MACE-MPA-0 (machine-learned potential) run on Rh5Pd4 (space group I4/mmm) finished: bulk modulus = 203 GPa
DFT-PBEsol run on Ti2WCo6Ni3 (space group R3m, no. 160) finished: bulk modulus = 253 GPa
PBE0 run on CuAlTe2 (space group Ama2) (remark: doubtful: it includes the strain energy of another functional's geometry) finished: energy relative to the I-42d order = 43.22 meV/atom
HSE12s run on TiIrSi (space group Pnma, no. 62) finished: volume = 14 Å³ per atom
r²SCAN+D3(BJ) run on C20H14S2 (space group P2_1/c, no. 14), at 1 GPa finished: hole mass (harmonic mean over directions) = 1.843 m_e
optPBE-vdW run on Co4Al3Si (space group P4/mmm), at 10 GPa finished: magnetic moment = 0.1 μB per atom
rev-vdW-DF2 run on YCuPb (space group P6_3/mmc, no. 194) finished: density of states within about 0.2 eV of the Fermi level = 0.349 states/eV per atom
TASK run on Pb2ZrSnO6 (space group P4/mmm, no. 123) finished: calculated smallest direct gap = 3.894 eV
GLLB-SC run on 3R-AgGaO2, +2.25% biaxial strain in the (0001) plane, other dimensions held (remark: doubtful) finished: hole mass (harmonic mean over directions) = 1.196 m_e
DFT (LDA) run on PbIn2SnO6 (space group R-3, no. 148) finished: calculated band gap = 1.7 eV
r²SCAN+D3(BJ) run on Hf2VS4Se2 (space group Cm) finished: magnetic moment = 0.1 μB per atom
vdW-DF2 run on A15 Zr3Au finished: formation energy = -0.3 eV per atom
DFT (r2SCAN) run on Mn4FeIr3 (space group I4/mmm, no. 139) finished: volume = 13 Å³ per atom
r²SCAN-L run on TaAsP (space group P2/c, no. 13), -1.6% uniaxial strain along [010] finished: energy relative to the unstrained cell = 3.379 meV/atom, uniaxial stress, positive in tension = -3.825 GPa
WC run on Ru2Al3 (space group I4/mmm), -0.75% uniaxial strain along [100] (remark: doubtful: the average over energy may be far from the value at the Fermi level itself, and can even change the other way) finished: density of states within about 0.2 eV of the Fermi level = 0.267 states/eV per atom
MACE-MPA-0 (machine-learned potential) run on TiCo2Al (space group P4/mmm) finished: bulk modulus = 175 GPa
hybrid DFT (HSE06) run on Nb7Ni (space group R-3m), -0.5% uniaxial strain along [11-20] finished: calculated band gap = 0.0 eV
HSE12s run on SnP (space group Cmc21) finished: calculated band gap = 1.2 eV
hybrid DFT (HSE06) run on Na2NiCuAs2 (space group P-6m2, no. 187) finished: calculated band gap = 0.0 eV
DFT-PBEsol run on Bi2ScS4I (space group C2/m, no. 12) finished: density = 5.899 g/cm³, mean distance to the nearest neighbour = 2.697 Å, lattice constant a = 12.47 Å, lattice constant b = 3.845 Å, lattice constant c = 9.348 Å, β of the conventional cell = 115.6 °
PBE0 run on C2N2Se3 (space group Pnma, no. 62) finished: calculated band gap = 3.6 eV
DFT (r2SCAN) run on VNi2Si2 (space group I4/mmm, no. 139) finished: formation energy = -0.4 eV per atom
DFT (r2SCAN) run on CdAt2 (space group I-42d, no. 122) finished: hole mass (harmonic mean over directions) = 0.547 m_e, shear modulus (Hill average) = 4.44 GPa, Young's modulus (Hill average) = 11.26 GPa, elastic constant C11 = 11.31 GPa, elastic constant C12 = 4.16 GPa
N12 run on La2Ir4GeSi3 (space group P-4m2, no. 115) finished: volume = 17 Å³ per atom
hybrid DFT (HSE06) run on CrCoF6 (space group R-3) finished: magnetic moment = 0.1 μB per atom
SevenNet-l3i5 (machine-learned potential) run on Sc2MnCdC (space group P4/mmm, no. 123) finished: formation energy = -0.3 eV per atom
MS2 run on TiN (space group P63/mmc) finished: density of states within about 0.4 eV of the Fermi level = 0.409 states/eV per atom
DFT-PBEsol run on rhombohedral Zn2GeO4, -2% uniaxial strain along [0001] (remark: without LO-TO splitting) finished: highest zone-center phonon = 776 cm⁻¹; vs lab value: unstrained Zn2GeO4 (R-3): highest zone-centre phonon = 802 cm⁻¹ (micro-Raman)
DFT-PBEsol run on YCo (space group Cmcm, no. 63), -2% uniaxial strain along [100] finished: density of states within about 0.2 eV of the Fermi level = 0.909 states/eV per atom, mean Fermi velocity = 1.739 10⁵ m/s, energy relative to the unstrained cell = 1.384 meV/atom, uniaxial stress, positive in tension = -1.169 GPa
PET-MAD-S 1.6 (machine-learned potential) run on Ti2TaGe3 (space group Cmmm, no. 65) finished: formation energy = -0.4 eV per atom
BLYP run on Cu3SbSe4 (space group Pmm2) finished: calculated band gap = 0.0 eV; vs lab value: Cu3SbSe4 (I-42m): band gap = 0.3 eV (polycrystal, Goldsmid-Sharp thermal gap from the measured Seebeck maximum)
EV93 run on HfTiRh6In4 (space group Amm2, no. 38) finished: density of states within about 0.4 eV of the Fermi level = 0.491 states/eV per atom